DFT results

* MnCoPtNi (P4/mmm, #123): DFT (PBEsol) near-Fermi-level density of states (DOS, window half-width ≈ 0.4 eV) 1.173 states/eV per atom, spin polarization near the Fermi level -5.20 %, largest local magnetic moment (spin contribution) 3.075 Bohr magnetons
* Bi2S3, two-dimensional structure, 2L, θ = 180°, S atop Bi: rev-vdW-DF2 bilayer binding energy 0.285 J/m^2
* Bi2Se2Te, two-dimensional structure, 2L, θ = 180°, Se atop Bi: DFT-LDA E_vac − E_CBM 5.05 eV
* Ni2SnBi (P-6m2, #187), 3:3 superlattice: DFT (PBEsol) volume per atom 17.8 Å³ per atom
* MoSTe, two-dimensional structure, 2L, θ = 180°, S atop Te: r2SCAN meta-GGA (remark: doubtful) valence band maximum below the vacuum level 3.36 eV
* SrEuTl4 (P-6m2, #187), 1:1 superlattice: LAK largest local magnetic moment (spin contribution) 6.517 Bohr magnetons
* CaMgCd2Cl8 (P21/m, #11), 2:2 superlattice: PBE+D3(BJ) formation energy per atom -1.73 eV per atom
* Cs2Na2TeS (P4mm, #99), 1:1 superlattice: PBE+D3(BJ) low-frequency dielectric constant 9.0
* CoNiGe4 (R-3m, #166): DFT (PBEsol) formation energy per atom -0.23 eV per atom
* CdSc2Se4, two-dimensional structure, 2L, θ = 180°, Se atop Sc: DFT (PBE) (remark: doubtful) valence band maximum below the vacuum level 5.19 eV
* Bi2SeTe2, two-dimensional structure, bilayer, 0° twist, Te atop Bi: DFT-LDA bilayer binding energy 0.223 J/m^2
* TiSnS2Se2 (P3m1): PBE+D3(BJ) unit cell dimension a 3.603 Å, cell length c 11.63 Å, mass per unit volume 4.933 g/cm^3, average nearest-neighbour interatomic distance 2.546 Å, average distance between Se and its 3 nearest neighbours 2.630 Å
* InS, two-dimensional structure: PBE+D3(BJ) formation energy per atom -0.55 eV per atom
* SiGeN2O (Cm, #8), 2:2 superlattice: RPBE effective mass of electrons 0.46 mₑ
* NiBr2, sheet, two layers, parallel, Br over a deeper Br: PBE+D3(BJ) unit cell dimension a 3.640 Å, average nearest-neighbour interatomic distance 2.530 Å, thickness between the outermost atoms 8.874 Å, distance between the centres of the two layers 6.050 Å
* cubic perovskite SrTiO3: SevenNet-l3i5 (machine-learned potential) volume per atom 12.3 Å³ per atom [experiment: volume = 11.91 Å³/atom (diffraction)]